We ran DFT-PBE on zincblende mercury selenide (space group No. 216) (+4.5% biaxial strain parallel to (001), zero out-of-plane strain) (remark: without LO-TO splitting) and found that its ω_max(Γ) is 91 cm⁻¹. When unstrained HgSe (F-43m) is measured, the highest zone-centre phonon is 133 cm⁻¹ (90 K, Raman scattering).

When a nanosheet of Ba₃O₆S is calculated with DFT-PBEsol, the ionisation energy is 4.47 eV.

When orthorhombic HfZrO₄ (HZO) (space group No. 65) is calculated with MACE-MPA-0 (machine-learned potential), the atomic volume is 13.0 Å^3/atom.

When cubic Fe₃Si (triiron silicide) (space group No. 223) is calculated with PET-OMat-S (machine-learned potential), the E_f is -0.28 eV per atom. In the lab, Fe3Si (Fm-3m) shows a formation enthalpy of -93.8 kJ/mol (298 K).

We ran DFT-HSE06 on ilmenite TiFeO3 (space group R-3) and found that its largest local spin magnetic moment μ_spin is 3.680 μB. Measurements on it find an ordered moment of 4 μB (ilmenite, for Fe).

We ran DFT-PBE on trigonal C₂NbSi (space group No. 156) and found that its average DOS within approximately ±0.2 eV of the Fermi level is 0.250 states/eV per atom.

We ran MACE-MPA-0 (machine-learned potential) on HfWCN (space group R3m) and found that its B0 is 280 GPa.

When MgZnO2 (space group Pmn21) is calculated with rigid-ion Morse (force field), the atomic volume is 11.9 Å^3/atom.

When a nanosheet of O₄TeZn (constrained to the ZnWO₄ lattice) is calculated with DFT-PBEsol, the ionisation energy is 7.93 eV.

When monoclinic Ge₃N₈Si₃ (space group No. 6) (+0.75% biaxial strain parallel to (100)) is calculated with DFT-PBE, the cell length a is 7.846 Å, the b-axis length is 3.037 Å, the unit cell dimension c is 7.957 Å, the mass per unit volume is 4.191 g/cm3, the avg. NN distance rNN is 1.776 Å and the shortest Ge–neighbor distance in the first coordination shell is 1.829 Å.

We ran DFT-PBEsol on monoclinic FePd₃ (space group No. 12) (constrained to the Ni₃Fe lattice) and found that its avg. NN distance rNN is 2.432 Å and its avg. NN distance at the Pd site (12 neighbors) is 2.468 Å.

We ran DFT-r2SCAN on orthorhombic RhRu₇ (space group No. 38) (+3.6% shear, axes [001] and [100]) and found that its avg. NN distance rNN is 2.631 Å, its shortest Rh–neighbor distance in the first coordination shell is 2.659 Å and its longest Rh–neighbour distance in the first coordination sphere is 2.766 Å.